Simulation summary

According to PET-MAD-S 1.6+D3(BJ) (machine-learned potential), TaP (space group I4<sub>1</sub>md) (uniaxial strain ∥ [110]: -2.4%, transverse dimensions constant) (remark: without LO-TO splitting) has a highest phonon wavenumber at q = 0 (without LO–TO splitting) of 419 cm⁻¹. Measurements on unstrained TaP (non-centrosymmetric body-centred tetragonal (NbAs type), I41md) find a highest zone-centre phonon of 410.9 cm⁻¹ (single crystal, 300 K, polarized micro-Raman). According to r²SCAN, Al<sub>3</sub>In<sub>2</sub>N<sub>5</sub> (space group R3m) (under biaxial strain of -1% in the (0001) plane) (remark: without LO-TO splitting) has a highest phonon wavenumber at q = 0 (without LO–TO splitting) of 857 cm⁻¹.